Calculated properties

Calculations on Ga2AlAs3 [Imm2] (-0.8% uniaxial strain along [010]) with HSE06@PBE yield a computed Eg (direct) of 1.601 eV.
Calculations on Zn4S3Se [P3m1] (+1.5% biaxial strain in the (0001) plane) with HSE06@PBE yield a computed Eg (direct) of 2.719 eV.
With HSE06@PBE, we obtain for InAl2Sb2As [Imm2] a computed Eg (direct) of 1.193 eV.
With SCC-DFTB (tight binding), we obtain for open-framework Si (Si24) [Cmcm] (-2.25% biaxial strain in the (001) plane, other dimensions held) a computed Eg (direct) of 1.847 eV. In experiments on unstrained Si (Cmcm), the smallest direct gap is 1.39 eV (powder, optical absorption edge).
With HSE06, we obtain for Ag2S [Cmcm] (-0.5% biaxial strain in the (001) plane) a computed Eg (direct) of 2.198 eV. When unstrained Ag2S (P21/c) is measured, the band gap is 1.0 eV (diffuse reflectance spectroscopy).
With GW (G0W0@PBE), we obtain for CuPt-ordered InGaP2 [R3m] (+1.5% uniaxial strain along [0001]) a computed Eg (direct) of 1.391 eV. Experiment gives unstrained Ga0.5In0.5P (CuPt-ordered, R3m) a band gap of 1.85 eV (298 K, ordered alloy, smallest gap observed).
With HSE06, we obtain for fluorite TiO2 [Fm-3m] (at 7.5 GPa) a computed Eg (direct) of 3.349 eV. Experimentally, TiO2 (anatase, I41/amd) at ambient pressure has a smallest direct gap of 3.5 eV.
Calculations on CsGeI2Br [Pmmm] with GW (G0W0@PBE) yield a computed Eg (direct) of 2.623 eV.
Calculations on Cs2Zn2Sb2SeS5 [Cm] with PBE yield a computed Eg (direct) of 1.054 eV.
With HSE06@PBE, we obtain for a 2D form of MoSTe (+1% biaxial strain in its plane) a computed Eg (direct) of 1.866 eV.
With HSE06@PBE, we obtain for a sheet of ZrMo2O8 (+0.5% biaxial strain in its plane) a computed Eg (direct) of 5.161 eV.
Calculations on HfS3 [P21/m] with GW (G0W0@PBE) yield a computed Eg (direct) of 1.984 eV. In experiments on HfS3 (monoclinic ZrSe3-type, P21/m), the smallest direct gap is 2.3 eV (nanostructure, UV-vis-NIR absorption).
With r2SCAN, we obtain for SrCaTi2O6 [I-42m] (-1.2% biaxial strain in the (001) plane) a computed Eg (direct) of 2.682 eV.
With HSE06, we obtain for Pb6S3SeTe2 [P3m1] a computed Eg (direct) of 1.325 eV.
Calculations on Ge3SiO8 [C2] (+2% biaxial strain in the (001) plane) with GW (G0W0@PBE) yield a computed Eg (direct) of 6.743 eV.
Calculations on AlB2N3 [Cmcm] (at 2 GPa) with vdW-DF yield a computed Eg (direct) of 3.140 eV.